Calculated properties

* Al3 Ga1 P2 Sb2 [Amm2], substitutional indium impurity at the gallium site, substituted fraction x = 1/4: DFT-r2SCAN unit-cell parameter a 4.123 angstrom, unit cell dimension b 8.257 angstrom, cell parameter along the c axis 11.71 angstrom, average nearest-neighbor distance at the 4-coordinate dopant site 2.666 angstrom, relative change in mean atomic volume 1.348 %
* Pd3Sb2S2 [I213]: DFT-r2SCAN unit-cell parameter a 8.244 angstrom
* PtPdAuBi [F-43m], Pb substituting for Bi, 1 in 8: DFT-r2SCAN unit-cell parameter a 6.643 angstrom, average nearest-neighbor distance at the 8-coordinate dopant site 2.875 angstrom, relative change in mean atomic volume -0.397 %
* wurtz-stannite Cu2CdSiS4, substitutional chromium impurity at the cadmium site, substituted fraction x = 1/4: DFT-HSE06 unit-cell parameter a 7.668 angstrom, unit cell dimension b 6.435 angstrom, cell parameter along the c axis 6.259 angstrom, average nearest-neighbor distance at the 4-coordinate dopant site 2.448 angstrom, relative change in mean atomic volume -0.954 %
* Pd2AgSn [P4/mmm]: DFT-PBEsol unit-cell parameter a 4.165 angstrom, cell parameter along the c axis 3.771 angstrom
* Ba1 Cu1 Si1 [P213]: DFT-r2SCAN unit-cell parameter a 6.616 angstrom
* orthorhombic InS, substitutional bismuth impurity at the indium site, with 6.25% bismuth: DFT-PBEsol unit-cell parameter a 4.079 angstrom, unit cell dimension b 11.18 angstrom, cell parameter along the c axis 3.956 angstrom, average nearest-neighbor distance at the 4-coordinate dopant site 2.784 angstrom, relative change in mean atomic volume -2.151 %
* Al4 In1 P1 Sb4 [I-4]: DFT-r2SCAN unit-cell parameter a 9.630 angstrom, cell parameter along the c axis 6.102 angstrom
* Mn1 Ru1 V1 Zn1 [F-43m]: DFT-PBEsol (remark: doubtful) unit-cell parameter a 5.870 angstrom
* Al1 Ce1 [Cmcm]: DFT-PBEsol unit-cell parameter a 9.340 angstrom, unit cell dimension b 7.318 angstrom, cell parameter along the c axis 5.212 angstrom, density ρ 6.231 g/cm³, average nearest-neighbor distance 2.830 angstrom, shortest nearest-neighbor distance 2.606 angstrom [measured: a = 9.29, b = 7.684, c = 5.737 Å (powder X-ray diffraction, on the paper's own axes), density = 5.43 g/cm³ (AlCe type, from lattice constants)]
* Ag2 Al2 Ga4 Mg3 [P-3m1]: DFT-r2SCAN unit-cell parameter a 4.378 angstrom, cell parameter along the c axis 12.43 angstrom, density ρ 5.000 g/cm³, average nearest-neighbor distance 2.659 angstrom, shortest nearest-neighbor distance 2.571 angstrom
* Ta [P63/mmc]: DFT-r2SCAN unit-cell parameter a 5.446 angstrom, cell parameter along the c axis 8.671 angstrom, density ρ 16.19 g/cm³, average nearest-neighbor distance 2.817 angstrom, shortest nearest-neighbor distance 2.659 angstrom [measured: Ta (Im-3m): density = 16600 kg/m³ (at STP)]